Sn₃CdO₄ (space group Amm2), biaxially strained by +1% in the (001) plane by r2SCAN+rVV10 -> density of states within about 0.2 eV of the Fermi energy 0.032 states/eV per atom
V₂HfN₃ (space group P6̄m2) by BEEF-vdW -> average volume per atom 9.7 Å3/atom
TaV3Pt4 (space group I4/mmm) by HISS -> calculated Eg 0.00 eV
Cs2Li3AgCl4I2 (space group P1) by GGA-PBEsol -> E_f -1.56 eV per atom
D022-Mn3Ga (space group I4/mmm), +2% uniaxial strain along [001], other dimensions held by WC -> density of states within about 0.2 eV of the Fermi energy 0.748 states/eV per atom, average band velocity magnitude at EF 2.917 10⁵ m/s, electron spin polarization in an energy window around EF -57.82 %, highest spin moment of any atom 3.070 μ_B; vs measured: unstrained Mn3Ga (I4/mmm): ordered moment 3 μB (powder, for Mn, neutron diffraction)
CaSb₂SnO₆ (space group R3), shear strain of +1.5% between the [11̄00] and [0001] directions by MACE-MPA-0 (machine-learned potential) -> E(ε) − E(0) 0.122 meV/atom, σ_shear 0.154 GPa
mazorite (Ba₃P₂O₈), shear strain of +6.75% between the [11̄00] and [112̄0] directions by HSE -> calculated Eg 7.01 eV
Pt₂Zr₂GeSi (space group R3m) by SevenNet-0 (machine-learned potential) -> average volume per atom 19.6 Å3/atom
Ca2Pd4SiGeAs2 (space group Amm2) by RPA@r2SCAN -> E_f -0.76 eV per atom
Na2CdGeS4 (space group I-42m) by GGA-PBEsol -> average volume per atom 20.7 Å3/atom
PdSrBr₆ (space group R3̄) by N12 (remark: doubtful) -> ⟨ε∞⟩ 6.606, long-wavelength index of refraction (isotropic average) 2.570
GaNaAs (space group C2/m), at 6 GPa by HSE -> average volume per atom 20.6 Å3/atom